DFT results

GaAlN2 (P4/mmm, no. 123) / PBE+D3(BJ) (remark: doubtful: it includes the strain energy of another functional's geometry) / enthalpy of formation -0.88 eV per atom
SrCoNiAs2 (I-4m2, no. 119) / SevenNet-l3i5 (machine-learned potential) / enthalpy of formation -0.64 eV per atom
LiAlO2 (P41212) / r²SCAN / enthalpy of formation -2.96 eV per atom [experiment: formation enthalpy -1190 kJ/mol (298 K, Kubaschewski's thermochemical tables)]
HfWZr4Ti2N8 (I4/mmm, no. 139) / PBE / enthalpy of formation -1.48 eV per atom
RhPt (P4/mmm, no. 123) / PET-OMAD-S (machine-learned potential) / enthalpy of formation -0.03 eV per atom
Nb5Te4 (I4/m, no. 87) / PBE (remark: doubtful: it includes the strain energy of another functional's geometry) / enthalpy of formation -0.32 eV per atom
V2NbBC2 (P3m1, no. 156) / PBE / enthalpy of formation -0.47 eV per atom
ZnGeAsP (I212121) / PBE / enthalpy of formation -0.19 eV per atom
HfZrSn2S4Se4 (C2/m, no. 12) / PBE+D3(BJ) / enthalpy of formation -0.90 eV per atom
Y3BiO4Cl4, atomically thin sheet / PBE (remark: doubtful: it includes the strain energy of another functional's geometry) / enthalpy of formation -2.62 eV per atom
Ag9In2Sn (P-3m1, no. 164) / PBEsol / enthalpy of formation -0.05 eV per atom
NaAgSc2Se4 (P4/mmm) / LDA / enthalpy of formation -1.24 eV per atom